formula	space group	case	functional	remark	result	expt.
Fe6ZrSi3Ge3	P3m1	-	MACE-MPA-0 (machine-learned potential)	not the ground state	polycrystalline shear modulus in the Voigt-Reuss-Hill approximation 91.21 GPa; Hill-averaged Young's modulus 228.0 GPa; maximum zone-centre vibrational frequency of the computational cell 377.8 cm⁻¹; enthalpy of mixing ΔH_mix from the P6/mmm end members ZrFe6Ge6 and ZrFe6Si6 14.77 meV atom⁻¹; VRH Poisson's ratio 0.250; polycrystalline longitudinal sound velocity 6.194 km/s	-
L-antimony(III) oxyfluoride	Pnma	-	PBE+D3(BJ)	-	a 8.725 angstrom; b-axis lattice constant 4.121 angstrom; c-axis lattice parameter 5.484 angstrom	a = 8.873, b = 4.099, c = 5.483 Å (diffraction, on the paper's own axes)
BVS4	I-4	-	PET-OMat-S (machine-learned potential)	-	E_form -0.43 eV atom⁻¹	-
IGZO	R3m	Cd-on-Zn substitution, 1 in 7	r2SCAN	-	substitutional energy 1.04 eV	-
AlScGa4As6	Cm	neutral As vacancy (site 4 of 6), 36-atom cell, from the pure elements	PBE	-	defect formation energy 2.36 eV	-
AgAl	R-3m	(10-11) surface, 7.7 Å film	PBE+D3	doubtful	near-Fermi-level density of states (DOS, window half-width ≈ 0.2 eV) 0.357 states/eV per atom	-
Cu3Ni2Co	P3m1	Ga-on-Ni substitution (next to 6 Cu and 6 Ni), 12.5% Ga	PBEsol	-	near-Fermi-level density of states (DOS, window half-width ≈ 0.4 eV) 0.802 states/eV per atom; DOS spin polarization near EF -42.44 %; net magnetic moment of the simulation cell (spin only) 8.247 μ_B; maximum spin magnetic moment on a single atom 1.588 μ_B	-
zinc-blende GaP	F-43m	-	PET-OMat-S+D3(BJ) (machine-learned potential)	-	volume 20.2 Å³/atom	volume 20.24 Å³/atom (diffraction)